Q: What does SevenNet-0 (machine-learned potential) give for Ni3FeB4 (Cm) (+2.25% shear deformation between [010] and [001])?
A: The strain energy is 0.996 meV per atom and the shear stress component is 1.772 GPa.

Task: estimate the PBEsol result for PdFeB2 (Pmc21).
Answer: heat of formation -0.18 eV per atom

Task: estimate the PET-MAD-S 1.6 (machine-learned potential) result for Si7C (P3m1) (ε_[11-20] = +0.8%, uniaxial).
Answer: cell volume per atom 17.7 Å3/atom

Q: What does r2SCAN give for WTiGe2 (Pmm2) (-2.25% uniaxial strain along [001])?
A: The DOS within ~0.2 eV of E_F is 0.396 states/eV per atom, the avg. Fermi velocity v_F is 6.312 10⁵ m/s, the strain energy is 4.382 meV per atom and the σ (uniaxial, tension positive) is -3.917 GPa.

Task: estimate the vdW-DF2 result for GaW4S8 (F-43m) ((001) in-plane biaxial strain of -0.75%) (remark: doubtful: the average over energy may be far from the value at the Fermi level itself, and can even change the other way).
Answer: DOS within ~0.4 eV of E_F 0.377 states/eV per atom

Task: estimate the LDA result for Li2SiO3 (Cmc21).
Answer: unit-cell edge length a 9.254 angstrom, unit cell dimension b 5.292 angstrom, cell length c 4.612 angstrom, crystallographic density D_x 2.646 g/cm^3, average nearest-neighbor distance 1.708 angstrom and distance from lithium to the closest atom in its first coordination shell 1.889 angstrom
Experiment gives Li2SiO3 (Cmc21) a = 9.394, b = 5.404, c = 4.649 Å (298 K, diffraction, on the paper's own axes) and a density of 2.48 g/cm³.

Task: estimate the PBE+D3 result for K5NBr2 (P4/mmm) (under an applied pressure of 0.5 GPa) (remark: doubtful).
Answer: DOS within ~0.2 eV of E_F 0.176 states/eV per atom

Task: estimate the PBE result for M'-YTaO4 (P2/c) (-0.8% uniaxial strain along [100]).
Answer: unit-cell edge length a 5.107 angstrom, unit cell dimension b 5.559 angstrom, cell length c 5.345 angstrom, crystallographic density D_x 7.351 g/cm^3, average nearest-neighbor distance 1.989 angstrom and distance from oxygen to the closest atom in its first coordination shell 1.884 angstrom
Measurements on YTaO4 (M' monoclinic, P2/c) find a = 5.295, b = 5.46, c = 5.108 Å (300 K, P2/a setting, powder XRD, on the paper's own axes) and a density of 7.55 g/cm³ (lightly doped phosphor).

Q: What does PET-OMat-S+D3(BJ) (machine-learned potential) give for elpasolite InAgCs2Cl6 (under an applied pressure of 0.5 GPa)?
A: The cell volume per atom is 28.5 Å3/atom.
Experimentally, InAgCs2Cl6 (Fm-3m) at ambient pressure has a volume of 28.68 Å³/atom (213 K, diffraction).

Q: What does PBE give for HfZrO4 (P-4m2) ((001) in-plane biaxial strain of +1%)?
A: The strain energy is 3.554 meV per atom and the mean biaxial stress (tension positive) is 5.303 GPa.

Task: estimate the PBE0 result for In2TeS (Fmmm) (ε_[001] = +1.6%, uniaxial).
Answer: theoretical E_g (direct) 0.995 eV

Task: estimate the r2SCAN result for a sheet of SnTiZrSe6 (under an in-plane biaxial strain of -1.2%).
Answer: strain energy 3.141 meV per atom and average in-plane stress (tensile positive) -1.046 N/m